compound; symmetry; theory; result; experimental value
hexagonal Zr₅Sn₃C; P6₃/mcm, no. 193; r2SCAN; "Vzz(Sn) -15.3 ×10²¹ V/m²; EFG asymmetry parameter η at the Sn site 0.78; Vzz(C) -0.77 ×10²¹ V/m²; EFG asymmetry parameter η at the C site 0.00"; -
tetragonal BiIn₂Se₄; I4/m, no. 87; r2SCAN+rVV10; "ratio of bulk modulus to shear modulus 1.51; speed of sound (longitudinal) 2.64 km s⁻¹; transverse elastic wave velocity vt 1.57 km s⁻¹; average sound velocity 1.74 km s⁻¹; Debye temp. 167 K; κph,min 0.34 W/(m·K)"; -
monazite-type samarium phosphate; -; r2SCAN; "Vzz(P) -1.05 ×10²¹ V/m²; EFG asymmetry parameter η at the P site 0.39"; -
BaAg2AlF8; P-1; r2SCAN; "ratio of bulk modulus to shear modulus 2.58; speed of sound (longitudinal) 3.70 km s⁻¹; transverse elastic wave velocity vt 1.87 km s⁻¹; average sound velocity 2.10 km s⁻¹; Debye temp. 263 K; κph,min 0.73 W/(m·K)"; -
cubic W₆AlSi; Pm-3, no. 200; r2SCAN; "smallest tungsten–tungsten separation d_min 2.46 Å; nearest-neighbour bond length d(W–Al) 2.76 Å; nearest-neighbour bond length d(W–Si) 2.76 Å"; -
rhombohedral Cs₂CdU₃O₁₂; R-3m, no. 166; HSE06; computed band gap in one spin channel 4.03 eV; -
SrPuCl4; C2/c; r2SCAN+U; "Pu 6d PDOS per atom integrated over occupied states 1.4; Pu 5f PDOS per atom integrated over occupied states 5.7; barycentre of the filled part of the Pu 5f band referenced to the valence band edge Ev -0.60 eV; Cl 3p PDOS per atom integrated over occupied states 5.5; barycentre of the filled part of the Cl 3p band referenced to the valence band edge Ev -5.03 eV"; -
orthorhombic barium nonahydridorhenate; Cmcm, no. 63; r2SCAN; "elastic modulus c44 19.4 GPa; elastic modulus c55 22.2 GPa; elastic modulus c66 14.1 GPa"; -
hexagonal perovskite cesium copper trichloride; P6₁22, no. 178; r2SCAN+rVV10; atomic volume 26.4 Å^3/atom; volume 26.94 Å³/atom (diffraction)
NaZn(OH)3·3H2O; P-1; r2SCAN+rVV10; "modulus of the zinc nuclear quadrupole coupling e²Qq/h 7.11 MHz; frequency of the uppermost Zn NQR line 2.03 MHz"; -
trigonal KBiMgBr₆; P312, no. 149; r2SCAN+rVV10; "ratio of bulk modulus to shear modulus 2.56; speed of sound (longitudinal) 2.57 km s⁻¹; transverse elastic wave velocity vt 1.30 km s⁻¹; average sound velocity 1.46 km s⁻¹; Debye temp. 134 K; κph,min 0.27 W/(m·K)"; -
Y2NiAu3Ga4; P-4m2; r2SCAN; formation enthalpy -0.64 eV per atom; -